{"formula": "CsSrSb (cesium strontium antimonide)", "sg": "P63/mmc", "xc": "LDA", "volume [Å³/atom]": 35.9}
{"formula": "B6P3AsSb2", "sg": "P3m1", "xc": "PBEsol", "elastic constant C44 [GPa]": 105.2, "Poisson's ratio (Hill average)": 0.168, "Vickers hardness (empirical estimate) [GPa]": 17.56, "longitudinal speed of sound in a polycrystal [km/s]": 7.863, "transverse speed of sound in a polycrystal [km/s]": 4.968, "elastic Debye temperature [K]": 675.5}
{"formula": "SrFe2Se4 (strontium iron selenide)", "sg": "I4/m", "case": "under biaxial strain of +1.6% in the (001) plane", "xc": "HSE06", "density of states within about 0.2 eV of the Fermi level [states/eV per atom]": 0.238, "spin polarisation near the Fermi level [%]": 100, "largest spin moment on one atom [μB]": 2.872}
{"formula": "BaSr2Ti3O9", "sg": "P-3m1", "case": "+2.4% uniaxial strain along [11-20], other dimensions held", "xc": "r2SCAN", "energy relative to the unstrained cell [meV/atom]": 6.923, "uniaxial stress, positive in tension [GPa]": 7.807}
{"formula": "Ti2Te (titanium telluride)", "sg": "Cmcm", "xc": "HSE06", "remark": "doubtful: it includes the strain energy of another functional's geometry", "energy of formation [eV/atom]": -0.49}
{"formula": "Ti-Au-In compound Ti3Au2In", "sg": "P4/mmm", "xc": "LDA", "remark": "doubtful", "largest spin moment on one atom [μB]": 0.000}
{"formula": "Pb2Cr3As2O2", "sg": "I-4m2", "case": "-3% biaxial strain in the (001) plane", "xc": "PBEsol+DMFT", "calculated band gap [eV]": 0.00}
{"formula": "BaSb3 (barium antimonide)", "sg": "P21/c", "xc": "r2SCAN", "volume [Å³/atom]": 37.4}
{"formula": "Sc6InBAl4N12", "sg": "Cm", "xc": "GW (G0W0 from r2SCAN)", "calculated smallest direct gap [eV]": 3.102}
{"formula": "Y-Sc-Zn-Al compound Y2ScZn6Al6", "sg": "Fmmm", "xc": "PET-OMat-S (machine-learned potential)", "bulk modulus [GPa]": 80}
{"formula": "CSe2", "sg": "P63/mmc", "xc": "RPA@r2SCAN", "energy relative to the Cmce structure [meV/atom]": 1005}
{"formula": "Ba-Cd compound BaCd2", "sg": "P6/mmm", "xc": "r2SCAN", "remark": "doubtful: it relaxed to a cell whose proportions differ from the given one's by over 8%", "energy of formation [eV/atom]": -0.37}
{"formula": "In-Bi compound InBi", "sg": "P42/mnm", "measured": "InBi (P4/nmm): volume = 29.88 Å³/atom (diffraction)", "xc": "mBEEF", "volume [Å³/atom]": 40.4}
{"formula": "TaSn2PtS8 (tantalum tin platinum sulfide)", "sg": "P2/m", "xc": "HSE06", "remark": "doubtful: it includes the strain energy of another functional's geometry", "energy of formation [eV/atom]": -0.51}
{"formula": "delafossite YCuO2", "sg": "R-3m", "case": "under biaxial strain of +2% in the (0001) plane", "measured": "unstrained YCuO2 (phase not stated): optical gap = 3.5 eV", "xc": "OFR2", "calculated band gap [eV]": 2.67}
{"formula": "MgLu2B6 (magnesium lutetium boride)", "sg": "P6/mmm", "case": "P6/mmm-ordered, unlike-pair fraction 33%", "xc": "MACE-MPA-0 (machine-learned potential)", "energy of formation [eV/atom]": -0.51}
{"formula": "Pb2MnWO6", "sg": "P21/c", "xc": "r2SCAN", "remark": "not the ground state", "energy of formation [eV/atom]": -1.88}
{"formula": "C14H4Se12", "sg": "P21", "xc": "rev-vdW-DF2", "remark": "doubtful", "mean electron mass [m_e]": 5.16}
{"formula": "Pd2Ge3 (palladium germanide)", "sg": "P63/mmc", "xc": "PET-OMat-S (machine-learned potential)", "energy of formation [eV/atom]": -0.27}
{"formula": "Ta-Nb-Mo compound TaNb5Mo6", "sg": "Immm", "case": "under biaxial strain of +1.5% in the (100) plane", "xc": "r2SCAN", "density of states within about 0.4 eV of the Fermi level [states/eV per atom]": 0.693, "energy relative to the unstrained cell [meV/atom]": 6.436, "mean in-plane stress, positive in tension [GPa]": 4.285}
{"formula": "Ti-Cu-Al compound TiCu2Al", "sg": "Pm-3m", "xc": "BEEF-vdW", "remark": "doubtful: it includes the strain energy of another functional's geometry", "energy of formation [eV/atom]": -0.18}
{"formula": "Nb-Cu-Al compound Nb2CuAl3", "sg": "R-3m", "xc": "PBEsol", "energy of formation [eV/atom]": -0.42}
{"formula": "Pd6Se (palladium selenide)", "sg": "R-3m", "case": "uniaxial strain ∥ [1-100]: -1%", "xc": "r2SCAN", "energy relative to the unstrained cell [meV/atom]": 0.059, "uniaxial stress, positive in tension [GPa]": -0.219}
{"formula": "L12 Fe3Pt", "case": "uniaxial strain ∥ [110]: +3%", "measured": "unstrained Fe3Pt (Cu3Au (L1_2) type, ordered, Pm-3m): saturation moment per atom = 2.2 μB (extrapolated to 0 K, magnetization)", "xc": "v2-sregTM", "net moment [μB/atom]": 2.21}
{"formula": "4H-SiC", "case": "initial symmetry P63mc", "measured": "SiC (R3m): volume = 10.33 Å³/atom (diffraction)", "xc": "GFN1-xTB (tight binding)", "volume [Å³/atom]": 11.3}
{"formula": "GeBiSbS4", "case": "atomically thin sheet", "xc": "SCAN+rVV10", "remark": "doubtful", "ionization energy [eV]": 6.24}
{"formula": "ZrGeO4", "sg": "Cm", "case": "same cell size and shape as TiGeO4", "xc": "LDA+U", "mean electron mass [m_e]": 0.63}
{"formula": "CsAu2PO4", "sg": "I-42m", "xc": "HSE06", "remark": "doubtful: it includes the strain energy of another functional's geometry", "energy of formation [eV/atom]": -1.18}
{"formula": "Ag2NiSn", "sg": "P4/nmm", "xc": "r2SCAN", "remark": "without LO-TO splitting", "top optical phonon [cm-1]": 197}
{"formula": "SrBi2O6 (strontium bismuth oxide)", "sg": "P-31m", "case": "uniaxial strain ∥ [11-20]: +3%, transverse dimensions constant", "measured": "unstrained SrBi2O6 (P-31m): optical gap = 2.0 eV (diffuse reflectance)", "xc": "HSE06", "calculated band gap [eV]": 2.43}
{"formula": "Fe-Ga-Al compound FeGaAl", "sg": "P42/mmc", "xc": "r2SCAN", "remark": "not the ground state", "bulk modulus [GPa]": 116}
{"formula": "Ca2TiO4 (calcium titanium oxide)", "sg": "P4122", "case": "uniaxial strain ∥ [001]: +0.5%", "xc": "HSE06", "calculated band gap [eV]": 4.94}